Computed values

At the HISS level, the (100) surface of SrCrMn2F8 (space group Cmmm) (10.5 Å film) (remark: not the ground state) shows a net magnetic moment μ of 1.17 μ_B/atom.

At the DFT-HSE06 level, the (11$\bar{2}$0) facet of VLa$_{2}$MgO$_{6}$ (space group R$\bar{3}$, rhombohedral) (8.3 Å slab) shows a net magnetic moment μ of 0.10 μ_B/atom.

According to vdW-DF-cx+SOC, the (100) facet of Sn$_{2}$Co$_{2}$Ca (space group I4/mmm, tetragonal) (6.3 Å slab) has a net magnetic moment μ of 0.36 μ_B/atom.

At the DFT-PBEsol level, Pt$_{2}$CoFe (space group I4/mmm, tetragonal) shows a net magnetic moment μ of 1.37 μ_B/atom.

According to DFT-HSE06, the (10$\bar{1}$0) facet of FeB$_{4}$ (space group P6$_{3}$/mmc, hexagonal) (9.9 Å slab) has a net magnetic moment μ of 0.35 μ_B/atom.

At the DFT-HSE06 level, the (100) surface of BaVAs2O8 (space group C2/m) (8.2 Å film) shows a net magnetic moment μ of 0.08 μ_B/atom.

According to GAM, Ni$_{6}$Pt$_{5}$Mn (space group Cmmm, orthorhombic) has a net magnetic moment μ of 0.81 μ_B/atom.

At the DFT-HSE06 level, TiCu3Ag5 (space group Imm2) shows a net magnetic moment μ of 0.20 μ_B/atom.

According to DFT-HSE06, the (110) surface of IrNi3 (space group P4/mmm) (9.2 Å film) (remark: doubtful: the cells may be in different spin or electronic states, so their differences needn't come from the stated change) has a net magnetic moment μ of 0.97 μ_B/atom.

According to r2SCAN+rVV10, the (010) surface of MgNi5 (space group Cmmm) (10.7 Å film) has a net magnetic moment μ of 0.50 μ_B/atom.

According to HISS, Nb2CoNi3 (space group P63/mmc) has a net magnetic moment μ of 0.83 μ_B/atom.

At the DFT (LDA) level, half-Heusler BiNiHo shows a net magnetic moment μ of 1.29 μ_B/atom.

At the DFT-PBEsol level, the (110) facet of Mn$_{2}$TaGe (space group Fm$\bar{3}$m, cubic) (8.3 Å slab) shows a net magnetic moment μ of 0.50 μ_B/atom.

According to DFT-r2SCAN, TlPrTe$_{2}$ (space group R$\bar{3}$m, rhombohedral) has a net magnetic moment μ of 0.51 μ_B/atom.

At the DFT-HSE06 level, the (0001) facet of rhombohedral HoOF (6.3 Å slab) shows a net magnetic moment μ of 1.33 μ_B/atom.

According to DFT-r2SCAN, tetragonal antiperovskite Cr$_{3}$NAs has a net magnetic moment μ of 0.72 μ_B/atom.

According to DFT-r2SCAN, MnBiS2Cl (space group Pnma) (remark: not the ground state) has a net magnetic moment μ of 1.00 μ_B/atom.

At the r2SCAN+rVV10 level, the (100) facet of AuCo$_{2}$Zr$_{2}$ (space group P4/mbm, tetragonal) (3.4 Å slab) shows a net magnetic moment μ of 0.21 μ_B/atom.

At the DFT (LDA) level, Nb4Mn6SiGe (space group P-3m1) shows a net magnetic moment μ of 0.44 μ_B/atom.

At the DFT-PBEsol level, Ru$_{8}$Cu$_{2}$NiCo$_{3}$Pt$_{2}$ (space group I4mm, tetragonal) shows a net magnetic moment μ of 0.23 μ_B/atom.

According to DFT-HSE06, ZnPrSbO (space group P4/nmm, tetragonal) has a net magnetic moment μ of 0.50 μ_B/atom.

According to DFT-HSE06, CeSrI$_{4}$ (space group C2/c, monoclinic) has a net magnetic moment μ of 0.17 μ_B/atom.

According to DFT-r2SCAN, cubic perovskite BaRuO3 (space group Pm-3m) has a net magnetic moment μ of 0.46 μ_B/atom. Experimentally, BaRuO3 (Pm-3m) has a saturation moment per atom of 0.16 μB (3C cubic perovskite).

According to DFT-r2SCAN, the (100) facet of VScSb (space group Pnma, orthorhombic) (10.7 Å slab) (remark: doubtful) has a net magnetic moment μ of 0.51 μ_B/atom.

According to DFT (LDA), Pd$_{4}$Pt$_{4}$Fe (space group I4/mmm, tetragonal) has a net magnetic moment μ of 0.59 μ_B/atom.

According to DFT-HSE06, the (11-20) surface of FeCN2 (space group P63/mmc) (7.6 Å film) (remark: not the ground state) has a net magnetic moment μ of 1.00 μ_B/atom.

At the DFT-r2SCAN level, Mn$_{2}$Sc$_{2}$CSi$_{2}$ (space group I4/mmm, tetragonal) shows a net magnetic moment μ of 1.06 μ_B/atom.

At the LDA+U level, MnCa$_{2}$Br$_{6}$ (space group C2/m, monoclinic) shows a net magnetic moment μ of 0.56 μ_B/atom.

According to SOGGA, the (001) facet of CoRh$_{4}$ (space group C2/m, monoclinic) (11.2 Å slab) has a net magnetic moment μ of 0.47 μ_B/atom.

At the PBEsol+U level, the (010) facet of GdSi (space group Pnma, orthorhombic) (3.8 Å slab) shows a net magnetic moment μ of 3.56 μ_B/atom.

According to SCAN+rVV10, FeCd$_{4}$OTe$_{4}$ (space group I$\bar{4}$, tetragonal) has a net magnetic moment μ of 0.40 μ_B/atom.

At the DFT-r2SCAN level, Tl$_{2}$VF$_{4}$ (space group I4/mmm, tetragonal) shows a net magnetic moment μ of 0.41 μ_B/atom.